First-principles data

crystal & space group & case & theory & calculated band gap [eV] & experimental value \\
\hline
MnCrP2 & P-3m1 & - & GGA-PBE & 0.00 & - \\
SnS2 & Fd-3m & biaxial ε_∥ = +0.75%, (001) plane & HSE06@PBE & 1.98 & SnS2 (P-3m1): band gap = 2.28 eV (single crystal, p-type, halogen-free vapor transport, 5% excess sulfur) \\
Pb2HfTiO6 & P4/mmm & at 6 GPa & HSE & 2.81 & - \\
ScTi6W & P-6m2 & - & r2SCAN+rVV10 & 0.00 & - \\
AlHf2NbO8 & I-4 & - & GGA-PBEsol & 3.04 & - \\
10H-ZnS & - & initial structure: P63mc, variant 1 & GLLB-SC & 3.67 & ZnS (zincblende, F-43m): band gap = 3.66 eV (300 K) \\
orthorhombic LaTaO4 & - & - & GGA-PBE & 3.40 & - \\
Pt2GeSi & Pmc21 & +2.25% shear strain between [001] and [100] & GGA-PBEsol & 0.00 & - \\
WS2 & P6_3/mmc & - & PBE0@PBE & 2.00 & band gap = 1.35 eV (indirect, bulk) \\
Ge7SeTe6 & R3 & biaxial ε_∥ = -2.4%, (0001) plane & HSE06@PBE & 0.52 & - \\
TaWMoS6 & P3m1 & under biaxial strain of +1.5% in the (0001) plane, other dimensions fixed & r²SCAN & 0.00 & - \\
InNbO4 & I-4m2 & - & PBEsol0 & 4.06 & - \\
TaNbO5 & Pm & +1.2% biaxial strain in the (001) plane & HSE & 2.80 & - \\
Hg2SSe & Amm2 & - & DFT-LDA & 0.00 & - \\
Al3PAs2 & P3m1 & at 1 GPa & LDA (VWN) & 1.26 & - \\
Ba2ZrSnO6 & P4/mmm & - & GGA-PBE & 2.89 & BaZr0.5Sn0.5O3 (alloy, Pm-3m): band gap = 4.2 eV (UV-vis diffuse reflectance at room temperature) \\
Fe2CoAu & P4/mmm & biaxial ε_∥ = -1.5%, (110) plane & GGA-PBEsol & 0.00 & - \\
HfSe2 & - & freestanding sheet, +0.8% in-plane uniaxial strain perpendicular to the shortest lattice vector & GGA-PBEsol & 0.44 & - \\
Ti2TaVSi4 & Pmm2 & - & WC & 0.00 & - \\
MnFe2Co & P3m1 & - & SCAN & 0.00 & - \\
Ga5AlAs6 & Cm & biaxial ε_∥ = +0.75%, (001) plane & HSE06@PBE & 0.92 & - \\
BN & - & freestanding sheet, in-plane strain: +1.5%, biaxial & DFT-LDA & 4.40 & - \\
PtTe & R-3m & - & vdW-DF-cx & 0.00 & band gap = 0 eV (a metal, no gap) \\
Cd4SSeTe2 & P3m1 & +0.75% biaxial strain in the (0001) plane & r2SCAN+D3(BJ) & 0.62 & - \\